* As₂O₆Sr [#162], substitutional Ge on the As site (Ge_As), 1 out of 6: AM05 net spin magnetic moment per cell 1 μB, largest local magnetic moment (spin contribution) 0.087 μB
* SSeZn₂ [#156]: DFT (LDA) atomic volume 20.2 Å³/atom
* Sb₂SeTe₂ [#160], 2D form, 1 layer thick: r2SCAN+D4 (remark: doubtful) E_vac − E_CBM 4.10 eV
* BiSeTeTl [#160]: HSE06@PBE theoretical E_g 0.43 eV
* CaClF, neutral Ca vacancy (V_Ca) (next to 6 Cl) in a sheet, pure-element reservoirs, 36-atom supercell: SevenNet-l3i5 (machine-learned potential) defect formation energy 7.68 eV
* Sn, (110) film, about 10 Å thick, with In for the outermost Sn: MS2 (remark: doubtful) electronic density of states near the Fermi level (within about 0.2 eV) 0.426 states/eV per atom
* W3Mo2Si10 [Fmmm]: AM05 electronic density of states near the Fermi level (within about 0.4 eV) 0.130 states/eV per atom
* Ba₂Hf₄O₁₂PbSr [#139]: DFT-PBE mixing enthalpy with respect to P4/mmm BaSrHf₂O₆ and P4/mmm BaPbHf₂O₆ -0.300 meV atom⁻¹
* CrCuS₂ [#160], neutral antisite S on the Cu sublattice (S_Cu), pure-element reservoirs, 28-atom supercell: DFT (r2SCAN) (remark: doubtful: it includes the strain energy of another functional's geometry) defect formation energy 2.35 eV
* S₃Se₂Zn₅(11-20) surface [#160], thickness t = 3.8 Å: PET-MAD-S 1.6 (machine-learned potential) surface formation energy 0.39 J m-2
* Sr2Ca2SiGe [Pmn21], (100) surface, 4.9 Å film: PET-OMAD-S+D3(BJ) (machine-learned potential) surface formation energy 0.81 J m-2
* PbP6 [P-1]: DFT-PBEsol (remark: doubtful) a 3.471 angstrom, unit-cell parameter b 5.535 angstrom, c 7.605 angstrom, crystallographic density D_x 4.856 g/cm3, nearest-neighbor distance averaged over all atoms 2.328 angstrom, Pb–neighbour distance averaged over the 6 closest atoms 2.958 angstrom
* Bi₂ClO₄PSb₂ [#8]: DFT-PBE (remark: doubtful) hole effective mass m_h* harmonically averaged over directions 1.283 m0
* ClFPb [#59], at a (100) biaxial strain of -2%: DFT-PBEsol a 3.987 angstrom, unit-cell parameter b 4.157 angstrom, c 7.050 angstrom
* N₄NbSc₂Ta [#187]: PET-OMat-S (machine-learned potential) lowest ω_opt(Γ) (< 0 if imaginary) 118.8 cm-1
* Co₃Fe(111) surface [#221], thickness t = 4.0 Å: LDA (VWN) (remark: doubtful: it includes the strain energy of another functional's geometry) surface formation energy 2.74 J m-2
* CV, thin film exposing the (001) face, around 8 Å in thickness: DFT-PBEsol a 2.920 angstrom, nearest-neighbor distance averaged over all atoms 1.980 angstrom, thickness d from the bottommost to the topmost atom 6.254 angstrom
* Cd₂FN [#166]: DFT-PBEsol enthalpy of formation -0.44 eV per atom
* GeHfO₇Sc₂(010) surface [#8], thickness t = 4.4 Å: r2SCAN+rVV10 theoretical E_g (direct) 3.873 eV
* ReSi₄V(100) surface [#12], thickness t = 19.1 Å: DFT-PBEsol nearest-neighbor distance averaged over all atoms 2.513 angstrom, slab thickness d between the centres of the outermost atoms 17.83 angstrom, separation of the closest pair of atoms 2.489 angstrom
* AuCuSb2 [P-3m1], (10-10) surface, 15.1 Å film: DFT-PBEsol (remark: doubtful: it includes the strain energy of another functional's geometry) surface formation energy 0.61 J m-2
* Sn2Si3Ge5 [Cm]: DFT-PBE a 7.166 angstrom, unit-cell parameter b 4.140 angstrom, c 17.07 angstrom
* hexagonal close-packed Rh: MACE-MPA-0 (machine-learned potential) atomic volume 14.1 Å³/atom; vs experiment: Rh (Fm-3m): volume = 13.75 Å³/atom (diffraction)
* 2H-CuInO₂, neutral Cu vacancy (V_Cu), 32-site supercell: DFT-PBEsol average outward displacement of the defect's nearest neighbors 0.079 angstrom, displacement d_max of the most displaced host atom 0.167 angstrom
* AgMg(11-20) surface [#166], thickness t = 6.0 Å: DFT (LDA) nearest-neighbor distance averaged over all atoms 2.728 angstrom, slab thickness d between the centres of the outermost atoms 4.788 angstrom, separation of the closest pair of atoms 2.675 angstrom
* Hf₃S₄(001) surface [#12], thickness t = 11.2 Å: DFT-PBEsol work function 3.72 eV
* Zr2AlRu3 [P-3m1]: DFT-PBE electronic density of states near the Fermi level (within about 0.4 eV) 0.373 states/eV per atom
* chalcopyrite AlCuS₂(110) surface, thickness t = 3.8 Å: DFT-PBE ionization potential 5.92 eV
* Br₃CsMg [#194]: DFT-PBE enthalpy of formation -1.93 eV per atom
* powellite (CaMoO₄), (001) surface plane, thickness t = 11.6 Å: HSE06@PBE ionization potential 8.69 eV
* HfSe2 [P-3m1], In substituting for Hf, under -1.5% of biaxial strain in the (0001) plane, 1 in 9: rev-vdW-DF2 theoretical width of the largest electronic gap close to E_F 0.371 eV, theoretical HOMO-LUMO gap 0.000 eV; vs experiment: undoped HfSe2 (P-3m1): band gap = 1.1 eV
* WZ AlAs(11-20) surface, thickness t = 6.1 Å: PET-MAD-S 1.6 (machine-learned potential) surface formation energy 0.80 J m-2